Within r²SCAN+D3(BJ), Sn₂VS₄Se₂ in Cm (spins alternating (001) planes) is found to have a V/N of 22.9 Å³/atom.
CTe₂ in Ibam (started as C2/c) was studied in rVV10, where its V/N equals 33.1 Å³/atom.
Fe4CoGa5 in P4/mmm was studied in GGA-PBEsol, where its V/N equals 11.8 Å³/atom.
Within r²SCAN, AgRb₂Br₇ in I4/mmm is found to have a V/N of 35.9 Å³/atom.
As measured, La (Fm-3m) has a volume of 37.13 Å³/atom (diffraction). Within DFT-LDA, La in P6₃/m is found to have a V/N of 32.6 Å³/atom.
RhMoTi₂ in Pm3̄m was studied in vdW-DF3-opt1, where its V/N equals 14.8 Å³/atom.
ordered In₀.₅Al₀.₅Se in C2/c was studied in vdW-DF-C09 (remark: doubtful), where its V/N equals 25.1 Å³/atom.
Sn₃Pb₄S₆Se in Cm (at 2 GPa) was studied in N12, where its V/N equals 24.9 Å³/atom.